DFT results

## YZrPt in P4/nmm, tetragonal
DFT-LDA results
density of states within about 0.2 eV of the Fermi energy: 0.885 states/eV per atom

## HfMoS3Te in P3m1, trigonal, at 4 GPa
r2SCAN+D3(BJ)+SOC results
density of states within about 0.2 eV of the Fermi energy: 0.543 states/eV per atom

## beta-magnesium silver antimonide, +0.75% biaxial strain in the (100) plane
SCAN+rVV10 results
density of states within about 0.2 eV of the Fermi energy: 0.118 states/eV per atom
E_strained − E_unstrained: 0.938 meV per atom
average in-plane normal stress (+ tensile, − compressive): 0.946 GPa

## epsilon-titanium monoxide, -2.4% biaxial strain in the (10-10) plane, other dimensions held
HSE06 hybrid DFT results
density of states within about 0.2 eV of the Fermi energy: 0.058 states/eV per atom
E_strained − E_unstrained: 22.79 meV per atom
average in-plane normal stress (+ tensile, − compressive): -15.92 GPa

## Cu4Sn in I4/m, tetragonal, +1.6% biaxial strain in the (001) plane, other dimensions held
GGA-PBEsol results
density of states within about 0.2 eV of the Fermi energy: 0.267 states/eV per atom
E_strained − E_unstrained: 5.803 meV per atom
average in-plane normal stress (+ tensile, − compressive): 4.121 GPa

## Mg2NiAu in Fm-3m
optPBE-vdW results
density of states within about 0.2 eV of the Fermi energy: 0.430 states/eV per atom
avg. Fermi velocity vF: 8.058 10⁵ m/s

## MoN (molybdenum mononitride) in P6_3/mmc, hexagonal
rMS-RPBEl results
density of states within about 0.2 eV of the Fermi energy: 0.361 states/eV per atom

## RhPt2Sn2 in P-3m1, trigonal, on the lattice of RhPt2Ga2
r2SCAN+SOC results
density of states within about 0.2 eV of the Fermi energy: 0.569 states/eV per atom

## BaLaAuGa in F-43m, cubic
MS-PBEl results
density of states within about 0.2 eV of the Fermi energy: 0.716 states/eV per atom
avg. Fermi velocity vF: 4.971 10⁵ m/s

## Mg3Ca in Fm-3m, cubic, on the lattice of Mg3La
HISS results
density of states within about 0.2 eV of the Fermi energy: 0.448 states/eV per atom
avg. Fermi velocity vF: 8.545 10⁵ m/s

## CaCuRuSi2 in I-4m2, tetragonal
GGA-PBEsol results
density of states within about 0.2 eV of the Fermi energy: 0.549 states/eV per atom
Hill-averaged shear modulus GH: 61.65 GPa
Young's modulus (Voigt–Reuss–Hill average): 157.7 GPa
C11: 182.8 GPa
C12: 74.70 GPa
C13: 91.59 GPa

## D03 Fe3Ge, +2.4% uniaxial strain along [111]
GGA-PBEsol results
density of states within about 0.2 eV of the Fermi energy: 0.770 states/eV per atom
avg. Fermi velocity vF: 2.729 10⁵ m/s
degree of spin polarisation around EF: -20.16 %
highest spin moment of any atom: 2.574 μ_B
E_strained − E_unstrained: 6.773 meV per atom
uniaxial stress (+ tensile, − compressive): 7.706 GPa
measured: unstrained Fe3Ge (Pm-3m): ordered moment = 2.2 μB (for Fe, by magnetisation measurements)

## Ti4GaSn in P-6m2, hexagonal, -4.5% biaxial strain in the (11-20) plane
r2SCAN meta-GGA results
density of states within about 0.2 eV of the Fermi energy: 0.852 states/eV per atom
E_strained − E_unstrained: 59.92 meV per atom
average in-plane normal stress (+ tensile, − compressive): -13.84 GPa

## CaNb2Pt2 in I4/mmm
GGA-PBEsol results
density of states within about 0.2 eV of the Fermi energy: 1.021 states/eV per atom
Hill-averaged shear modulus GH: 12.55 GPa
Young's modulus (Voigt–Reuss–Hill average): 36.47 GPa
C11: 137.0 GPa
C12: 108.4 GPa
C13: 137.8 GPa

## AlPd2Ga in Cmcm, on the lattice of MgPd2Ga
GGA-PBEsol results
density of states within about 0.2 eV of the Fermi energy: 0.357 states/eV per atom

## Ti3Mo2Ni in P4/mmm, tetragonal
GGA-PBEsol results
density of states within about 0.2 eV of the Fermi energy: 1.020 states/eV per atom
Hill-averaged shear modulus GH: 37.43 GPa
Young's modulus (Voigt–Reuss–Hill average): 105.0 GPa
C11: 247.4 GPa
C12: 162.8 GPa
C13: 128.7 GPa